{"compound": "ordered Ta0.5Nb0.5C", "space_group": "P-4m2", "method": "PET-OMAD-S (machine-learned potential)", "bulk modulus [GPa]": 220}
{"compound": "sodium thallium oxide NaTlO2", "space_group": "R-3m", "method": "PET-OMAD-S (machine-learned potential)", "bulk modulus [GPa]": 78}
{"compound": "rhenium (Re)", "space_group": "Fm-3m", "method": "DFT (r2SCAN)", "bulk modulus [GPa]": 389, "observed": "Re (P63/mmc): bulk modulus 372 GPa (300 K)"}
{"compound": "Ca4Se3S", "space_group": "Pm-3m", "method": "PET-OMAD-S (machine-learned potential)", "bulk modulus [GPa]": 52}
{"compound": "cesium yttrium telluride CsYTe2", "space_group": "R-3m", "method": "PET-OMAD-S (machine-learned potential)", "bulk modulus [GPa]": 28}
{"compound": "intermetallic TiTaRu2", "space_group": "P4/mmm", "method": "MACE-MPA-0 (machine-learned potential)", "bulk modulus [GPa]": 225}
{"compound": "Ta", "space_group": "Im-3m", "system": "at 12 GPa", "method": "DFT (PBEsol)", "bulk modulus [GPa]": 251, "observed": "Ta (bcc, Im-3m) at ambient pressure: bulk modulus 196.3 GPa (polycrystal, 298 K)"}
{"compound": "molybdenum dihydride (MoH2)", "space_group": "Fm-3m", "method": "DFT (PBEsol)", "bulk modulus [GPa]": 226}
{"compound": "AlBNAs", "space_group": "R3m", "method": "PET-OMAD-S+D3(BJ) (machine-learned potential)", "bulk modulus [GPa]": 155}
{"compound": "L12 AgAu3", "method": "DFT (PBEsol)", "bulk modulus [GPa]": 161}
{"compound": "ZrOs", "space_group": "Pm-3m", "method": "DFT (PBEsol)", "bulk modulus [GPa]": 225}
{"compound": "B2 cobalt aluminide", "space_group": "Pm-3m", "system": "at 6 GPa", "method": "PET-OMAD-S (machine-learned potential)", "bulk modulus [GPa]": 206, "observed": "CoAl (Pm-3m) at ambient pressure: bulk modulus 162 GPa"}
{"compound": "ordered Sc0.75Al0.25N", "space_group": "I4/mmm", "system": "+0.5% biaxial strain in the (001) plane", "method": "DFT (PBEsol)", "bulk modulus [GPa]": 213}
{"compound": "ordered Ba0.875Sr0.125", "space_group": "Fm-3m", "method": "PET-OMAD-S (machine-learned potential)", "bulk modulus [GPa]": 7}
{"compound": "MoTaW2", "space_group": "P4mm", "method": "DFT (r2SCAN)", "bulk modulus [GPa]": 278}
{"compound": "ordered In0.5Al0.5N", "space_group": "I-42d", "method": "PET-OMAD-S (machine-learned potential)", "bulk modulus [GPa]": 162}
{"compound": "potassium lithium telluride KLiTe", "space_group": "P4/nmm", "method": "PET-OMAD-S (machine-learned potential)", "bulk modulus [GPa]": 20}
{"compound": "Al2AsSb", "space_group": "P-4m2", "method": "PET-OMat-S (machine-learned potential)", "bulk modulus [GPa]": 58}
{"compound": "B2NP", "space_group": "P-4m2", "method": "DFT (PBEsol)", "bulk modulus [GPa]": 232}
{"compound": "ZrCO4", "space_group": "I41/amd", "method": "DFT (PBEsol)", "bulk modulus [GPa]": 218}
{"compound": "mercuric fluoride (HgF2)", "space_group": "Fm-3m", "method": "DFT (LDA)", "bulk modulus [GPa]": 120, "observed": "bulk modulus 94.4 GPa (powder, high-pressure X-ray diffraction)"}
{"compound": "intermetallic CoRu3Al4", "space_group": "Im-3m", "method": "PET-OMAD-S (machine-learned potential)", "bulk modulus [GPa]": 200}
{"compound": "yttrium magnesium germanide YMgGe", "space_group": "P63/mmc", "method": "PET-OMat-S (machine-learned potential)", "bulk modulus [GPa]": 62}
{"compound": "Cu", "space_group": "Fm-3m", "method": "DFT (PBEsol)", "bulk modulus [GPa]": 165, "observed": "bulk modulus 137.3 GPa (fcc, 300 K, resonant ultrasound spectroscopy)"}